{"formula": "titanium tin oxide (Ti2SnO4)", "sg": "P2_1", "xc": "r²SCAN+U+rVV10", "average volume per atom [A^3/atom]": 13.1}
{"formula": "TaW2N5", "sg": "Pc", "xc": "r²SCAN", "average volume per atom [A^3/atom]": 12.1}
{"formula": "bismuth oxide (Bi2O3)", "sg": "P6_4", "xc": "r²SCAN", "average volume per atom [A^3/atom]": 28.2, "observed": "Bi2O3 (P-421c): volume = 16.91 Å³/atom (diffraction)"}
{"formula": "actinium oxide (Ac2O3)", "sg": "P-3m1", "xc": "r²SCAN", "average volume per atom [A^3/atom]": 18.3, "observed": "volume = 18.16 Å³/atom (diffraction)"}